Simulation summary

Mg3 Pb1 [No. 194] by PBE -> density of states within about 0.2 eV of the Fermi energy 0.413 states/eV per atom
Cl1 Cr1 O1, two-dimensional crystal by r2SCAN -> electron affinity χ 4.83 eV
Ga6NSb5 [Cm] by r2SCAN -> E_form -0.07 eV per atom
C3 Hf2 Ta1 [No. 164] by SevenNet-l3i5 (machine-learned potential) -> B_0 266 GPa
IrCo6 [Cmcm] by vdW-DF-cx (remark: doubtful: it includes the strain energy of another functional's geometry) -> E_form 0.29 eV per atom
Al1 Au1 O2 [No. 123] by PBE (remark: doubtful: it includes the strain energy of another functional's geometry) -> E_form -1.12 eV per atom
ordered HgSe0.5S0.5 [No. 115], biaxially strained by -3.6% in the (100) plane by LDA -> min. optical phonon freq. at Γ (imag. as negative) 13.78 cm^-1
low cristobalite (SiO2), strained +2.25% in shear between [110] and [001] by r²SCANh -> calculated smallest direct gap 7.131 eV; vs experimental value: unstrained SiO2 (P42/mnm): optical gap = 8.75 eV (single crystal, 290 K, optical absorption threshold)
Ge1 Si2 [No. 156] by Tersoff (force field) -> average volume per atom 20.8 Å³ per atom
Si4 Ti1 W1 [No. 38] by PW91 -> density of states within about 0.2 eV of the Fermi energy 0.557 states/eV per atom
Pd1 Ti2 Zn1 [No. 123], biaxially strained by -2% in the (001) plane by vdW-DF -> density of states within about 0.2 eV of the Fermi energy 1.165 states/eV per atom, average v_F 2.386 10⁵ m/s, strain energy 2.441 meV per atom, mean in-plane stress (negative in compression) -1.259 GPa
AlGaAs2 [Cc] by PBEsol -> E_form -0.36 eV per atom
O4 W1 Zn1, two-dimensional crystal, both in-plane lattice constants changed by +2% by PBEsol -> electron affinity χ 4.24 eV
In2 O6 Sn3 [No. 139] by r2SCAN -> average electron effective mass 0.36 m₀
Al2 As2 Ga1 P1 [No. 156], biaxially strained by +1.5% in the (0001) plane by PBE (remark: without LO-TO splitting) -> highest optical phonon frequency at Γ 416 cm^-1
In4Se3S [Pm-3m], +3% uniaxial strain along [111] by LDA -> density of states within about 0.2 eV of the Fermi energy 0.499 states/eV per atom, uniaxial stress σ (positive in tension) 1.213 GPa